Computed values

* (110)-oriented RhFeTi4 surface (P4/mmm, tetragonal), d_slab = 4.2 Å: HSE06 hybrid DFT theoretical bandgap energy 0.00 eV
* Bi2Ca2O7 (Imma, orthorhombic): PBEsol+D3(BJ) theoretical bandgap energy 0.48 eV
* Mg2Ra2SbPH2 (Pm, monoclinic): DFT (PBEsol) theoretical bandgap energy 1.53 eV
* (110)-oriented ZnNi2V surface (P4/mmm, tetragonal), d_slab = 7.2 Å: HSE06 hybrid DFT theoretical bandgap energy 0.00 eV
* (110)-oriented FeN4 surface (P-1, triclinic), d_slab = 5.3 Å: HSE06 hybrid DFT (remark: doubtful) theoretical bandgap energy 0.55 eV
* AgYS2 (P-421m, tetragonal): optB86b-vdW theoretical bandgap energy 1.25 eV
* Zr2MnIn2Se6 (C2/m, monoclinic): HSE06 hybrid DFT theoretical bandgap energy 0.55 eV
* Mo3CrC2N2 (P3m1, trigonal): HSE03 theoretical bandgap energy 0.00 eV
* Cu5CoY6 (Immm, orthorhombic): HSE12 theoretical bandgap energy 0.00 eV
* Pd2NpSi2 (I4/mmm, tetragonal): HISS (remark: not the ground state) theoretical bandgap energy 0.00 eV
* Ti3TaAl2C2 (P3m1): SG4 theoretical bandgap energy 0.00 eV
* SnBa3Cl2, slab cut parallel to the (010) plane, about 10 Å thick, orientation given in the ordered crystal's axes, with lead in place of the outermost barium: r2SCAN meta-GGA theoretical bandgap energy 0.00 eV
* Rh5Cu (P4/mmm), (101) surface, 7.8 Å film: HSE06 hybrid DFT theoretical bandgap energy 0.00 eV
* α-AlAgO2: PBEsol+D3(BJ) theoretical bandgap energy 1.56 eV [experimental value: band gap = 3.2 eV (3-layer polytype, powder, diffuse reflectance)]
* (110)-oriented NbZrO4 surface (I41md, tetragonal), d_slab = 9.6 Å: PBEsol+DMFT theoretical bandgap energy 0.00 eV
* MnRh5Cu2 (I4/mmm): HSEsol theoretical bandgap energy 0.00 eV
* (010)-oriented GaZnNO surface (Pmc21, orthorhombic), d_slab = 5.6 Å: DFT-LDA theoretical bandgap energy 1.52 eV
* (110)-oriented MnW3V4 surface (P4/mmm, tetragonal), d_slab = 10.6 Å: HSE06 hybrid DFT theoretical bandgap energy 0.00 eV
* Mo2S3Se (Pmc21, orthorhombic), two-dimensional structure, 1 layer thick: HSE06+D3 theoretical bandgap energy 2.24 eV [experimental value: Mo2S3Se (alloy, P63/mmc): optical gap = 1.79 eV (1 layer, photoluminescence)]
* (100)-oriented AlGaIn3Sb5 surface (Imm2, orthorhombic), d_slab = 4.5 Å: HSE06 hybrid DFT theoretical bandgap energy 1.46 eV
* Sn2CdMgK4 (P-6m2, hexagonal): DFT (PBEsol) theoretical bandgap energy 0.00 eV
* (001)-oriented Pt2Ta surface (Pnma, orthorhombic), d_slab = 4.3 Å: DFT (PBEsol) theoretical bandgap energy 0.00 eV
* (100)-oriented In2Cu2Sb surface (C2/m, monoclinic), d_slab = 4.3 Å: HSE06 hybrid DFT theoretical bandgap energy 0.00 eV
* GaInTe2 (P-3m1, trigonal), two-dimensional structure, 1 layer thick: optB88-vdW theoretical bandgap energy 1.32 eV